Simulation summary

Task: estimate the DFT-LDA result for YHg (space group R-3m).
Answer: volume per atom 25.8 Å³ per atom
In the lab, YHg (Pm-3m) shows a volume of 24.96 Å³/atom (diffraction).